In<sub>4</sub>P<sub>2</sub>AsSb [Cm]; SCAN (remark: doubtful: it includes the strain energy of another functional's geometry); energy of formation: -0.26 eV per atom
Bi<sub>2</sub>SeTe<sub>2</sub> [R3m]; SCAN (remark: doubtful: it includes the strain energy of another functional's geometry); energy of formation: -0.19 eV per atom [experiment: Bi2SeTe2 (R-3m): formation enthalpy -101.6 kJ/mol, or -0.2106 eV/atom (powder, 298 K, EMF of concentration cells)]